Simulation summary

When Janus SnSSe (ε_[11-20] = +3%, uniaxial) is calculated with r2SCAN+D3(BJ) (remark: doubtful: two programs disagree under rev-vdW-DF2), the length of lattice vector c is 6.026 Å.

We ran PET-OMAD-S (machine-learned potential) on Y₄CS₃ (I4/mmm) and found that its wavenumber of the lowest-lying optical phonon at the Brillouin zone centre (negative if imaginary) is 103.4 cm⁻¹.

We ran optB88-vdW on Fe₈Ga₂AlZn (P-1) and found that its density of states within about 0.4 eV of the Fermi energy is 0.554 states/eV per atom, its spin polarisation in the vicinity of the Fermi level is -11.06 % and its maximum site-projected spin moment is 2.267 μB.

We ran PBEsol on Y₂TeSeF₂ (C2/m) (remark: without LO-TO splitting) and found that its highest Γ-point phonon frequency is 433 cm⁻¹.

We ran PET-OMat-S+D3(BJ) (machine-learned potential) on SrBaSeTe (R3m) and found that its bulk modulus is 37 GPa.

When CuAgCdGeS₂Te₂ (C2) is calculated with HSE06, the calculated minimum direct band gap is 0.756 eV.

When Zn₂SnSiSbP₃ (P1) is calculated with PBEsol (remark: doubtful), the relative permittivity ε_r (electronic contribution, averaged over directions) is 13.79 and the mean long-wavelength refractive index is 3.713.

When BaCa₃BiTe₂Br (Immm) is calculated with PET-OMat-S (machine-learned potential), the bulk modulus is 28 GPa.

When Sr2TeH2 (I4/mmm) is calculated with RPA@r2SCAN, the ΔE_f is -1.20 eV atom⁻¹.

When BaNbNO₂ (P4mm) is calculated with PBEsol, the cell volume per atom is 14.2 Å³/atom.

We ran PBEsol on monoclinic HfO₂ (P2₁/c) (external pressure of 6 GPa) and found that its bulk modulus is 191 GPa. Experimentally, HfO2 (P21/c) has a bulk modulus of 195 GPa (X-ray diffraction under pressure).

When InGa5Sb6 (P3m1) is calculated with B3LYP, the calculated minimum direct band gap is 0.604 eV.

We ran PBEsol on GaAl2As3 (Pmn21) and found that its wavenumber of the lowest-lying optical phonon at the Brillouin zone centre (negative if imaginary) is 59.01 cm⁻¹.

We ran LC-ωPBE on GeSi3 (I-42d) and found that its calculated E_g is 5.19 eV.

When TiAgZn (P-6m2) is calculated with HSE06, the ΔE_f is 0.01 eV atom⁻¹.

We ran PBEsol on ScCdNi₄ (F-43m) and found that its density of states within about 0.2 eV of the Fermi energy is 0.703 states/eV per atom.